Formula	Space group	System	Theory	Remark	Result	experiment
perovskite MnGdO3	-	-	PBE0	-	calculated band gap 2.95 eV	band gap 1.2 eV (UV-visible absorption)
CrCuO2	R-3m, no. 166	-	DFT (PBE)	-	calculated least direct gap 1.57 eV	smallest direct gap 3.24 eV (powder, 295 K, diffuse reflectance)
HgF	I4/mmm	-	PBE+D3	-	calculated least direct gap 2.54 eV	-
In3Pd2	P-3m1, no. 164	-	optB88-vdW	-	energy of formation -0.44 eV/atom	formation enthalpy -276.1 kJ/mol (powder, 320 K, tin solution calorimetry)
V2MnO4	Fd-3m, no. 227	-	r2SCAN+D4	-	calculated band gap 0.20 eV	-
AgPd(IO3)3	P-1	-	BEEF-vdW	-	lattice constant a 7.474 Å; lattice constant b 8.533 Å; lattice constant c 8.914 Å; cell angle α 62.95 degrees; cell angle β 76.67 degrees; cell angle γ 82.86 degrees	-
InSb	-	-	PET-MAD (a learned potential that was trained on r2SCAN), at its own relaxed structure and not DFT's	-	energy of formation -0.24 eV/atom	formation enthalpy -30.5 kJ/mol, or -0.158 eV/atom
chloropyromorphite (Pb5P3O12Cl)	-	-	DFT (LDA)	-	volume 14.3 Å³/atom	volume 15.09 Å³/atom (diffraction)
Cu2Cs3I5	Pnma, no. 62	-	DFT (LDA)	it relaxed far from the starting structure	energy of formation -1.01 eV/atom	-
TiCu3LiS4	P-43m, no. 215	-	r2SCAN+rVV10	-	lattice constant a 5.444 Å	a = 5.506 Å (single crystal, 293 K, single-crystal X-ray diffraction)
tolbachite (CuCl2)	C2/m	-	MS2	-	volume 23.8 Å³/atom	volume 21.92 Å³/atom (diffraction)
VErO4	I4_1/amd, no. 141	-	revPBE+D3	-	energy of formation -2.94 eV/atom	-
chalcopyrite CdGeAs2	-	-	revPBE+D3	-	calculated band gap 0.00 eV	band gap 0.55 eV (chalcopyrite)
NiCr2O4	Fd-3m	-	r2SCAN0	-	elastic constant C33 276 GPa; elastic constant C44 91.8 GPa; elastic constant C66 91.8 GPa	C44 83.5 GPa (spinel)
orthorhombic SnCaO3	-	-	r2SCANh	-	volume 12.3 Å³/atom	volume 12.42 Å³/atom (diffraction)
Mg2Cu	Fddd	-	PBE+D3	-	volume 17.2 Å³/atom	volume 18.22 Å³/atom (diffraction)
SnHf2C MAX phase	-	-	SCAN	-	isotropic shear modulus 94.0 GPa; isotropic Young's modulus 234 GPa; isotropic Poisson's ratio 0.246; elastic constant C11 263 GPa; elastic constant C12 75.8 GPa; elastic constant C13 109 GPa	Young's modulus 237 GPa
hcp Re	P63/mmc	-	PBE0	-	volume 14.6 Å³/atom	volume 14.71 Å³/atom (diffraction)
Li4GeS4	Pnma, no. 62	-	r2SCAN+D4	-	energy of formation -1.22 eV/atom	-
B2 FeTi	-	-	DFT (r2SCAN)	-	lattice constant a 2.937 Å	a = 2.976 Å (bcc)
AlN	-	-	B3LYP	-	electronic permittivity 4.05	electronic permittivity 4.6
Cs2HgSn3S8	P212121	on the r2SCAN+rVV10 structure	HSE06 with spin-orbit coupling	-	calculated least direct gap 2.59 eV	band gap 2.72 eV (orthorhombic)
VOCl	Pmmn	on the r2SCAN+U+rVV10 structure	G₀W₀@r2SCAN	-	calculated least direct gap 2.25 eV	band gap 2.0 eV (orthorhombic layered oxyhalide (FeOCl type), optical absorption)
VHoO4	I4_1/amd, no. 141	-	r2SCAN0	4f levels left out	calculated band gap 5.68 eV	band gap 3.79 eV (optical absorption)